Task: estimate the PBE+SOC result for bismuth-II.
Answer: V/N 34.9 Å^3/atom
Measurements on Bi (R-3m) find a volume of 35.07 Å³/atom (78 K, diffraction).

Task: estimate the PET-OMAD-S (machine-learned potential) result for AlNb2C MAX phase (+1.6% biaxial strain in the (11-20) plane).
Answer: V/N 14.7 Å^3/atom